WC run on BaCa2Ta2O8 (space group R3m) finished: calculated band gap = 4.03 eV
WC run on SrZn2Ga (space group #166) finished: calculated band gap = 0.00 eV
RS-DDH run on SrPb3Se4 (space group #65), in the SrPb3S4 lattice finished: calculated band gap = 0.73 eV
revPBE0 run on ordered CdS0.6Te0.4 (space group #119), -2.25% strain along [001], no Poisson relaxation finished: calculated band gap = 2.18 eV; vs expt.: CdS0.6Te0.4 (alloy): optical gap 1.54 eV (film, direct allowed transition, Tauc plot)
WC run on ordered Sn0.1Si0.9 (space group #44) (remark: doubtful: the gap is so narrow that the bands may be crossed or inverted) finished: calculated band gap = 0.14 eV
PBEsol+D3(BJ) run on ordered In0.5Ga0.5P0.5As0.5 (space group #156), (10-10) in-plane biaxial strain of +0.8% finished: calculated band gap = 0.00 eV
r2SCAN0 run on BaSr2CaS4 (space group P2/m) finished: calculated band gap = 4.22 eV
HSE06 hybrid DFT run on YSc3O8 (space group Cm), +1.6% biaxial strain in the (010) plane, other dimensions held finished: calculated band gap = 5.21 eV
GGA-PBEsol run on LiAgAl2S4 (space group #82) finished: calculated band gap = 2.68 eV
HSE06 hybrid DFT run on Hf2SnTiO8 (space group Cmm2) finished: calculated band gap = 4.12 eV
HSEsol run on Ta3Pd (space group Cmmm) finished: calculated band gap = 0.00 eV
GLLB-SC run on alpha-Zr2N2S finished: calculated band gap = 1.78 eV; vs expt.: Zr2N2S (P63/mmc): optical gap 2.9 eV (film, nanostructure, 99 nm, ellipsometry)
evGW@r2SCAN run on Sr2TlInCl2Br4 (space group #6) finished: calculated band gap = 5.37 eV
HISS+SOC run on NiAuIn (space group #74), uniaxial [010] strain of +2% finished: calculated band gap = 0.00 eV
r2SCAN0 run on Cs2KLuCl6 (space group #225) finished: calculated band gap = 7.69 eV
r2SCAN+SOC run on La3YO (space group #221) finished: calculated band gap = 0.00 eV
HSE06 hybrid DFT run on ordered Mg0.5Cd0.5Ga2O4 (space group #216) finished: calculated band gap = 4.07 eV
DD-RSH-CAM run on Cs3RbHFBr2 (space group #6) finished: calculated band gap = 6.29 eV
OFR2 run on L10 NiPd (space group P4/mmm) finished: calculated band gap = 0.00 eV
DFT-LDA run on GeTe2 (space group #186) finished: calculated band gap = 0.00 eV; vs expt.: GeTe2 (phase not stated): optical gap 0.82 eV (film, annealed at 100 °C, partly crystallised, Tauc plot)
r2SCAN0 run on RaF2 (space group #225) finished: calculated band gap = 9.03 eV
HISS run on ordered Hf0.5Zr1.5Pd (space group #99) finished: calculated band gap = 0.00 eV
B3PW91 run on ordered Hf0.5Ti0.5GeO4 (space group #82) finished: calculated band gap = 4.56 eV
r2SCAN meta-GGA run on 15R-SiC (space group #160), at p = 10 GPa finished: calculated band gap = 2.33 eV; vs expt.: SiC (15R, R3m) at ambient pressure: band gap 3.0 eV (indirect)